First-principles data

PBE run on SrTiO₃ in No. 160 finished: calculated smallest direct gap = 2.613 eV; vs experiment: SrTiO3 (perovskite, Pm-3m): smallest direct gap 3.75 eV (ellipsometry)
PBE0 run on Li₂ZrTeO₆ in No. 146, +0.8% biaxial strain in the (0001) plane finished: calculated smallest direct gap = 5.630 eV